When PtTe [R3m] is calculated with DFT-r2SCAN, the V/N is 22.6 A^3/atom. Experiment gives PtTe (P63/mmc) a volume of 19.93 Å³/atom (diffraction).